Ga₄NP₃ (P3m1), under 3 GPa | MS2 | computed band-gap energy: 0.00 eV
Zn₆CoIr (Pmm2) | HSE06 | near-Fermi-level density of states (DOS, window half-width ≈ 0.2 eV): 0.351 states/eV per atom
CO2 (P42/mnm), at 1 GPa | LDA | V/N: 11.4 Å3/atom; vs expt.: CO2 (Pa-3) at ambient pressure: volume 14.82 Å³/atom (150 K, diffraction)
BaRbCl₃ (P4/mbm) | vdW-DF-cx (remark: doubtful: it includes the strain energy of another functional's geometry) | formation enthalpy: -2.65 eV atom⁻¹
Pd₂CoTi₃Ge₃ (Amm2), (001) plane strained biaxially by +0.5% | r2SCAN+rVV10 | computed band-gap energy: 0.00 eV
h-WO₃ (P6/mmm), under +2.25% shear between [11̄00] and [0001] | SOGGA (remark: doubtful) | direction-averaged hole mass mh (harmonic mean): 1.852 mₑ
VHf₂TiO₈ (C222), +2% biaxial strain in (100), no Poisson relaxation | GGA-PBEsol | computed band-gap energy: 0.00 eV
Ge₃Si₄C₃ (R3m) | PET-MAD-S 1.6 (machine-learned potential) | V/N: 14.6 Å3/atom
rock-salt InP (Fm-3m) | r²SCAN | theoretical density: 5.837 g/cc | average nearest-neighbor distance: 2.747 Å | cell parameter a: 5.495 Å | average distance from the P site to its 6 nearest neighbors: 2.747 Å; vs expt.: InP (zincblende, F-43m): density 4.8 g/cm³
Au₂Ag₄Pd₃Mn₂ (C2/m), moments aligned ferromagnetically | HSE06 | computed band-gap energy: 0.00 eV
Zn₂MnBa₂As₂O₂ (I4/mmm), AFM stacking of FM (001) layers | r²SCAN | computed band-gap energy: 0.00 eV
K2NiF4-type NiRb₂F₄, ↑↑↓ spin order | AM05 | computed band-gap energy: 0.17 eV
MgMnBr6 (P312) | PBEsol+DMFT | max. long-lived d moment (PM state): 3.339 Bohr magnetons | largest instantaneous d-shell magnetic moment: 3.545 Bohr magnetons
Ni₄PtPdMn₄ (P4/m) | GGA-PBEsol | Hill-averaged Young's modulus: 198.8 GPa | elastic stiffness constant C11: 271.2 GPa | elastic stiffness constant C12: 125.5 GPa | elastic stiffness constant C13: 169.4 GPa | elastic stiffness constant C33: 225.3 GPa | elastic stiffness constant C44: 123.0 GPa
Ga₂Co₂Lu (I4/mmm) | PET-OMat-S (machine-learned potential) | formation enthalpy: -0.39 eV atom⁻¹
PtSnTi₂S₈ (P3m1), (0001) plane strained biaxially by -1.6% | GW (G₀W₀@HSE06) | computed minimum direct energy gap: 1.575 eV
TiScCaBaO₆ (F4̄3m), with the lattice vectors of BaSrScTiO₆ | r²SCAN | near-Fermi-level density of states (DOS, window half-width ≈ 0.2 eV): 0.579 states/eV per atom
Al₄InP₄As (I4̄) | PBEsol+D3(BJ) | direction-averaged hole mass mh (harmonic mean): 0.302 mₑ
Cd₂PtPd₂S₈ (C2/m) | SevenNet-l3i5 (machine-learned potential) (remark: without LO-TO splitting) | highest phonon wavenumber at q = 0 (without LO–TO splitting): 342 1/cm
Cu₂SrO₃ (Pmmn), (010) plane strained biaxially by -0.8% | PBEsol+DMFT | computed band-gap energy: 1.15 eV
BiY2FeO6 (R3) | r²SCAN (remark: not the ground state) | net magnetic moment μ: 0.50 Bohr magnetons per atom
cubic TiCaO₃ (Pm3̄m) | GGA-PBEsol (remark: without LO-TO splitting) | highest phonon wavenumber at q = 0 (without LO–TO splitting): 589 1/cm
Zr₂SrBaAs₄O₁₆ (C2/m), under +2.4% shear between [010] and [001] | r²SCAN (remark: doubtful: the differences between the cells may be largely numerical noise or rounding) | conduction-band effective mass: 0.98 mₑ
VAg₃Se₄ (Ima2) | r²SCAN | near-Fermi-level density of states (DOS, window half-width ≈ 0.4 eV): 0.404 states/eV per atom | spin polarisation near the Fermi level: 27.05 % | maximum local spin moment: 1.063 Bohr magnetons